Calculated properties

With r2SCAN, we obtain for EuRhPt (Imma) a highest magnetic moment on any atom of 6.76 Bohr magnetons, a saturation magnetisation μ_0M_s of 1.39 T, an abs((N_↑ − N_↓)/(N_↑ + N_↓)) at E$_{F}$ of 71 % and a lowest energy among non-FM spin configurations, referenced to FM of 34 meV per magnetic atom.
Calculations on CuAuIn2Te4 (P-421m) with r2SCAN+rVV10 yield a total magnetic moment per atom of 0.00 μ_B/atom.
Calculations on CaHg$_{2}$ (P6/mmm) with r2SCAN yield a total magnetic moment per atom of 0.00 μ_B/atom.
Calculations on lithium aluminum telluride (Pna2$_{1}$) with HSE06 yield a calculated smallest direct gap of 3.31 eV, a bandgap calculated with spin–orbit coupling (SOC) of 2.89 eV, a ρ of 3.99 g/cc and an energy relative to competing phases of -53 meV atom⁻¹.
Calculations on CsPaSe$_{3}$ (Pm$\bar{3}$m) with PBEsol yield a ρ of 6.10 g/cc.
Calculations on Ti$_{2}$NbRh (Fm$\bar{3}$m) with r2SCAN yield a calculated band-gap energy of 0.00 eV.
With r2SCAN, we obtain for ordered Ba$_{0.5}$Ca$_{0.5}$ (Fd$\bar{3}$m) a calculated band-gap energy of 0.00 eV.
Calculations on BaTi2SnO6 (P4mm) with r2SCAN yield a bulk modulus of 61 GPa.
With r2SCAN, we obtain for ordered Hf$_{1.5}$Zr$_{1.5}$Al$_{2}$ (Cmmm) a total magnetic moment per atom of 0.00 μ_B/atom.
Calculations on KNiO$_{2}$ (Ima2) with r2SCAN+U yield a ρ of 3.55 g/cc.
Calculations on Ni$_{2}$FeO$_{4}$ (Fd$\bar{3}$m) with r2SCAN yield a total magnetic moment per atom of 0.29 μ_B/atom.
With r2SCAN+rVV10, we obtain for Lu$_{3}$ZnP$_{3}$S (R3m) a bulk modulus of 90 GPa.
With r2SCAN+rVV10, we obtain for Ba2As (P-3m1) a calculated band-gap energy of 0.00 eV.
With PBE, we obtain for K5SbTe (P4/mmm) a V/N of 42.4 Å3/atom.
With r2SCAN, we obtain for W$_{8}$B$_{6}$C$_{5}$ (R$\bar{3}$m) a total magnetic moment per atom of 0.00 μ_B/atom.
With PBE, we obtain for CaNi$_{5}$ (P6/mmm) a μ₀H_K within GGA-PBE of 9.5 T, a magnetic hardness parameter κ (PBE) of 3.80, an upper bound on the energy product (PBE) of 21 kJ/m³ and a PBE magnetic polarization μ_0M of 0.33 T.
With r2SCAN, we obtain for LaNi$_{3}$Sn$_{2}$ (P6/mmm) a total magnetic moment per atom of 0.17 μ_B/atom.
Calculations on MgPdPtCu (P4/nmm) with r2SCAN yield a V/N of 14.2 Å3/atom.
Calculations on (NH$_{4}$)$_{2}$ReI$_{6}$ (Fm$\bar{3}$m) with r2SCAN+rVV10 yield a calculated smallest direct gap of 1.21 eV.
With r2SCANh, we obtain for NaZnP (P4/nmm) a calculated band-gap energy of 1.75 eV.
With PBE, we obtain for barium zinc orthosilicate (Cc) a V/N of 15.4 Å3/atom.
Calculations on Sc$_{2}$(BO$_{3}$)F$_{3}$ (R32) with DD-r2SCANH yield a calculated band-gap energy of 9.19 eV.
With r2SCAN+rVV10, we obtain for PaCCl (P2$_{1}$3) a calculated smallest direct gap of 1.38 eV.
Calculations on CaFeMo2O8 (I-4) with r2SCAN yield a V/N of 11.9 Å3/atom.
With r2SCAN, we obtain for SrAlSbTe$_{4}$ (Ama2) a ΔH$_{f}$ of -0.77 eV atom⁻¹.
With r2SCAN+U+rVV10, we obtain for LiNbO3-type FeScO$_{3}$ (R3c) a calculated band-gap energy of 2.97 eV.
With HSEsol, we obtain for LiBaInAs$_{2}$ (I$\bar{4}$m2) a total magnetic moment per atom of 0.00 μ_B/atom.
With r2SCANh, we obtain for Li$_{3}$TlO$_{2}$ (C2) a ΔH$_{f}$ of -1.63 eV atom⁻¹.
Calculations on platinum(II) sulfide (P4$_{2}$/mmc) with DD-r2SCANH with spin-orbit coupling yield a calculated band-gap energy of 1.19 eV. As measured, it has an optical gap of 0.8 eV (tetragonal, B17, polycrystal).
Calculations on alpha-bismuth ferrite with PBE+U yield a total magnetic moment per atom of 0.00 μ_B/atom. As measured, BiFeO3 (perovskite) has a saturation moment per atom of 0.01 μB (in a saturating field, 5 K, weak ferromagnetism of canted antiferromagnet, epitaxial film, SQUID magnetometry).
Calculations on BeScGaS$_{4}$ (Pnma) with r2SCANh yield a total magnetic moment per atom of 0.00 μ_B/atom.
With PBE, we obtain for ZrRh (Pm-3m) a V/N of 17.9 Å3/atom. In experiments on ZrRh (Pm-3m), the volume is 17.89 Å³/atom (diffraction).